| Formula | Space group | Case | Functional | Remark | Result | experiment |
|---|---|---|---|---|---|---|
| Sr2CaZn2P4 | C2/m | - | PBEsol+D3(BJ) | doubtful: it includes the strain energy of another functional's geometry | energy of formation -0.91 eV per atom | - |
| orthorhombic Rh2TaW3 | Fmm2, No. 42 | - | PBEsol+DMFT | - | largest lasting moment of a d shell in the paramagnet 0.000 μB; largest instantaneous moment of a d shell 1.275 μB; mass enhancement of the quasiparticles 1.015 | - |
| tetragonal ZnAuZr2 | P4/mmm, No. 123 | - | TPSS | - | density of states within about 0.2 eV of the Fermi level 0.961 states/eV per atom; mean Fermi velocity 3.422 10⁵ m/s | - |
| Ti2ZrVGe2 | P-4m2 | - | HSEsol | - | bulk modulus 145 GPa | - |
| orthorhombic ZnAgSr | Imm2, No. 44 | - | AM05 | - | density of states within about 0.2 eV of the Fermi level 0.595 states/eV per atom | - |
| CaInGeH | P3m1 | - | PET-MAD-S 1.6 (machine-learned potential) | - | volume 20.3 Å³ per atom | - |
| RuPt2AgAl2 | P-4m2 | - | GGA-PBEsol | - | bulk modulus 158 GPa | - |
| LaLu2Cu | P4mm | - | r2SCAN meta-GGA | - | density of states within about 0.2 eV of the Fermi level 1.386 states/eV per atom; mean Fermi velocity 2.455 10⁵ m/s | - |
| tetragonal NiNbSi | P4/nmm, No. 129 | - | rMS-RPBEl | - | energy of formation -0.70 eV per atom | - |
| SnHfO4 | Pmmm | - | WC | - | computed smallest direct gap 2.048 eV | - |
| rhombohedral Hg5Se2Te3 | R3m, No. 160 | - | DFT-LDA | - | lowest optical phonon at the zone centre (negative if imaginary) 16.16 cm⁻¹ | - |
| trigonal Zn7MgO8 | P3m1, No. 156 | - | r2SCAN meta-GGA | without LO-TO splitting | top optical phonon 557 cm⁻¹ | - |
| PtAg5 | P2/m | - | WC | - | density of states within about 0.4 eV of the Fermi level 0.284 states/eV per atom | - |
| tetragonal AlTi2ZrB | P4/mmm, No. 123 | - | HSE06 hybrid DFT | - | lowest optical phonon at the zone centre (negative if imaginary) 169.2 cm⁻¹ | - |
| monoclinic InBiS3 | P21/m, No. 11 | +1.6% (010) biaxial strain, out-of-plane dimension fixed | r2SCAN meta-GGA | without LO-TO splitting | top optical phonon 289 cm⁻¹ | - |
| trigonal PdO2 | P-3m1, No. 164 | - | rVV10 | doubtful: it relaxed to a cell whose proportions differ from the given one's by over 8% | mean electron mass 0.69 electron masses | - |
| orthorhombic VTaZn3O8 | Cmc21, No. 36 | - | HSE06+BSE | - | binding energy of the lowest direct exciton 1.110 eV; energy of the lowest bright exciton 4.013 eV; refractive index at 589 nm with excitons 2.132 | - |
| trigonal HfSi4C5 | P3m1, No. 156 | - | r2SCAN meta-GGA | - | density 5.118 g/cm³; mean distance to the nearest neighbour 1.916 Å; lattice constant a 3.156 Å; lattice constant c 13.20 Å; mean distance from the Hf site to its 4 nearest neighbours 2.103 Å | - |
| In2PbGeTe2 | Cm | - | GGA-PBEsol | doubtful: it includes the strain energy of another functional's geometry | energy of mixing from InGeTe and InPbTe in the R-3m structure 5.257 meV/atom | - |
| trigonal Ti2Hf2O | P-3m1, No. 164 | lattice parameters set to Hf2Zr2O values | r2SCAN meta-GGA | without LO-TO splitting | top optical phonon 361 cm⁻¹ | - |
| tetragonal Co2CsP2 | I4/mmm, No. 139 | -1.6% uniaxial deformation along [001] | GGA-PBEsol | - | computed band gap 0.00 eV | - |
| trigonal PtLaAsO6 | P312, No. 149 | - | GGA-PBEsol | - | computed smallest direct gap 2.529 eV | - |
| trigonal CdNa2STe | P3m1, No. 156 | - | DFT-LDA | - | hole mass (harmonic mean over directions) 0.291 m_e | - |
| tetragonal AgNaBeSiSe4 | I-4, No. 82 | -1.6% uniaxial deformation along [110] | r2SCAN meta-GGA | without LO-TO splitting | top optical phonon 490 cm⁻¹ | - |
| trigonal Ga7InSe6S2 | P3m1, No. 156 | -2% uniaxial deformation along [11-20] | r2SCAN+D3(BJ)-ATM | - | energy relative to the unstrained cell 2.973 meV/atom; uniaxial stress, positive in tension -1.973 GPa | - |
| hexagonal CuAuBa2P2 | P-6m2, No. 187 | - | HISS | - | volume 24.6 Å³ per atom | - |
| zinc-blende CdS | F-43m | +1.5% uniaxial strain along [111] | GGA-PBEsol | - | energy relative to the unstrained cell 1.187 meV/atom; uniaxial stress, positive in tension 1.051 GPa | - |
| tetragonal ZnMgBa4 | P4/mmm, No. 123 | - | HSE06 hybrid DFT | - | elastic constant C33 20.99 GPa; elastic constant C44 8.56 GPa; Poisson's ratio (Hill average) 0.206; longitudinal speed of sound in a polycrystal 2.624 km/s; transverse speed of sound in a polycrystal 1.597 km/s; elastic Debye temperature 144.8 K | - |
| roquesite (InCuS2) | - | - | HSEsol | - | computed smallest direct gap 1.111 eV | band gap = 1.53 eV (chalcopyrite) |
| tetragonal Pt2TiZrSi2 | P-4m2, No. 115 | (100) plane strained biaxially by -0.8% | r2SCAN meta-GGA | - | lattice constant c 5.947 Å; density 9.127 g/cm³; mean distance to the nearest neighbour 2.564 Å; shortest distance from Pt to its first shell of neighbours 2.531 Å; longest distance from Pt to its first shell of neighbours 2.642 Å; strain normal to the (100) plane 0.665 % | - |
| MgCd2S3 | P3m1 | -3% biaxial strain in the (0001) plane | HSE06 hybrid DFT | - | computed band gap 2.45 eV | - |
| rhombohedral AuAg3Te2 | R32, No. 155 | - | HSE06 hybrid DFT | - | computed band gap 0.93 eV | AuAg3Te2 (cubic petzite, I4132): band gap = 0.58 eV (powder, 300 K, UV-Vis-NIR diffuse reflectance) |